Sr2MgZn3Al4 [P-4m2] by r2SCAN meta-GGA => atomic volume 21.6 A^3/atom
Au2GeS3 [#36] by r²SCAN+rVV10 => atomic volume 23.0 A^3/atom
TiPdCd [P4/nmm] by r2SCAN meta-GGA => atomic volume 17.2 A^3/atom
RhPd2Ag [#166] by r2SCAN meta-GGA => atomic volume 15.2 A^3/atom
BaAg2GeSe2S2 [#5] by r²SCAN+rVV10 => atomic volume 24.7 A^3/atom
MgCoIn5 [P4/mmm] by r2SCAN meta-GGA => atomic volume 21.9 A^3/atom
TiCoBeGa [F-43m] by r2SCAN meta-GGA => atomic volume 11.7 A^3/atom
LaMg3Pt [P21/m] by r2SCAN meta-GGA => atomic volume 23.8 A^3/atom
FeNiPt4Ga2 [#123] by r2SCAN meta-GGA => atomic volume 14.1 A^3/atom
YSc2Cu2 [P4/mbm] by r2SCAN meta-GGA => atomic volume 20.3 A^3/atom
Cs3CoI5 [Pnma] by r²SCAN+U+rVV10 => atomic volume 46.1 A^3/atom; vs experimental value: volume = 47.30 Å³/atom (diffraction)
Ag2SnTe2 [#15] by r²SCAN+rVV10 => atomic volume 28.5 A^3/atom